Simulation summary

| Crystal | Symmetry | experiment | Method | Formation energy [eV/atom] |
|---|---|---|---|---|
| vacancy-ordered double perovskite cesium tellurium bromide | Fm-3m | - | PBE0 | -1.17 |
| monoclinic Au1 I1 Te1 | P21/c | - | LAK | -0.18 |
| orthorhombic intermetallic GdNi | Cmcm | formation enthalpy -60 kJ/mol (298 K, high temperature calorimetry) | RPBE | -0.40 |
| monoclinic Ce1 Na1 P2 Se6 | P21/c | - | r2SCANh | -0.99 |
| 3C-SiC | F-43m | formation enthalpy -65.3 kJ/mol (cubic, beta, 298.15 K) | BEEF-vdW | -0.22 |
| monoclinic double perovskite Sr2InNbO6 | - | - | PBEsol | -2.70 |
| rock-salt lithium bromide | - | formation enthalpy -350.2 kJ/mol (298 K, thermochemical tables) | HSE06+D3 | -1.74 |
| tetragonal calcium carbide | I4/mmm | formation enthalpy -59.8 kJ/mol (C11, 298 K) | PBE | 0.01 |
| cubic CaZrO3 | Pm-3m | CaZrO3 (Pnma): formation enthalpy -1765.2 kJ/mol (298 K) | r2SCAN+D3 | -3.43 |
| kagome-staircase nickel orthovanadate | - | - | PBEsol | -1.63 |
| indium arsenide | - | formation enthalpy -58.6 kJ/mol (298 K) | BEEF-vdW, with its ensemble's spread | -0.23 |
| alpha-NaVO3 | C2/c | formation enthalpy -1145.8 kJ/mol, or -2.3751 eV/atom (298 K) | r2SCAN+D4 | -2.53 |
| tetragonal dicobalt boride | I4/mcm | - | RPBE | -0.22 |
| hexagonal intermetallic PrNi5 | P6/mmm | formation enthalpy -160.6 kJ/mol, or -0.2774 eV/atom (CaCu5 type) | r2SCANh | -0.22 |
| orthorhombic cesium tetrachloromercurate | Pnma | - | BLYP | -1.45 |
| pyrochlore lanthanum zirconate | - | formation enthalpy -4102 kJ/mol (powder, 298 K, high-temperature oxide melt drop solution calorimetry) | r2SCAN0 | -3.89 |
| (NH4)6Sb4(SO4)3F12 | P3 | - | HSEsol | -1.34 |
| chalcostibite copper antimony disulfide | - | formation enthalpy -127 kJ/mol (at 298 K, by electromotive force measurements) | PBEsol | -0.28 |
| L10 platinum manganese | - | - | revPBE+D3 | -0.46 |
| kalininite (zinc thiochromite) | - | - | LDA | -0.73 |
| monoclinic Fe1 Ge3 K2 Se8 | P21 | - | HSEsol | -0.67 |
| tetragonal BaC2 | I4/mmm | formation enthalpy -17.7 kcal/mol (298 K) | PBEsol | 0.16 |
| witherite (BaCO3) | Pnma | formation enthalpy -1213 kJ/mol (witherite) | revPBE | -2.17 |
| tetragonal bismuth oxyselenide | I4/mmm | formation enthalpy -437.7 kJ/mol (298 K, temperature dependence of measured decomposition pressure) | HSE06, corrected for spin-orbit coupling | -0.72 |
| brunogeierite (iron orthogermanate) | - | - | BEEF-vdW | -1.28 |
| In2BP3O12 | P63/m | - | vdW-DF3-opt2 | -2.21 |
| BaSm2ZnO5 | Pnma | - | HSE06+D3 | -3.04 |
| hexagonal WC | P-6m2 | formation enthalpy -38.1 kJ/mol (hexagonal, 298 K, error above 10%) | BEEF-vdW, with its ensemble's spread | -0.12 |
| UAl3 | Pm-3m | formation enthalpy -114.2 kJ/mol (cubic, 298 K) | BLYP | -0.26 |
| cubic cesium tin chloride | - | - | RPBE | -1.44 |
| Cs2Cd3Te4 | Ibam | - | r2SCAN+D3 | -0.87 |
| wulfenite (lead molybdate) | - | formation enthalpy -1051.9 kJ/mol, or -1.817 eV/atom (wulfenite, 298.15 K) | LAK | -2.11 |